DFT results

Compound & Symmetry & Case & Method & Remark & Highest zone-center phonon frequency [cm-1] & experiment \\
\hline
La$_{2}$TiScO$_{6}$ & P4/mmm, tetragonal & - & SevenNet-0 (machine-learned potential) & without LO-TO splitting & 694 & - \\
cubic PbZrO3 & Pm-3m & - & BLYP & without LO-TO splitting & 502 & - \\
ScInN$_{2}$ & Pmn2$_{1}$, orthorhombic & under uniaxial strain of +0.8% in the [001] direction & r2SCAN+D3(BJ) & without LO-TO splitting & 633 & - \\
Sc$_{2}$Se$_{2}$Te & R3m, rhombohedral & -1.5% isotropic strain within the (0001) plane & LDA & without LO-TO splitting & 287 & - \\
MgZn$_{3}$S$_{4}$ & P3m1, trigonal & +1% isotropic strain within the (0001) plane & PBEsol & without LO-TO splitting & 382 & - \\
GaInO3 & P63/mmc & - & r²SCAN & without LO-TO splitting & 674 & - \\
InGa$_{2}$As$_{3}$ & I$\bar{4}$m2, tetragonal & biaxially strained by +2.4% in the (001) plane, cell otherwise fixed & PET-OMAD-S (machine-learned potential) & without LO-TO splitting & 232 & - \\
Li2AgAl & Fm-3m & - & LDA & without LO-TO splitting & 423 & - \\
ZnSiN$_{2}$ (zinc silicon nitride) & P3m1, trigonal & - & SevenNet-l3i5 (machine-learned potential) & without LO-TO splitting & 1016 & - \\
BAs (boron arsenide) & P6$_{3}$/mmc, hexagonal & under uniaxial strain of +4.5% in the [11$\bar{2}$0] direction & LDA & without LO-TO splitting & 810 & unstrained BAs (zinc blende, F-43m): highest zone-centre phonon 698 cm⁻¹ (single crystal, 294 K, Raman spectroscopy) \\
GeSiN2O & Cm & - & PBEsol & without LO-TO splitting & 979 & - \\
GeSe (germanium selenide) & - & 2D sheet, ε$_{biax}$ = -3% in plane & PBEsol & without LO-TO splitting & 226 & - \\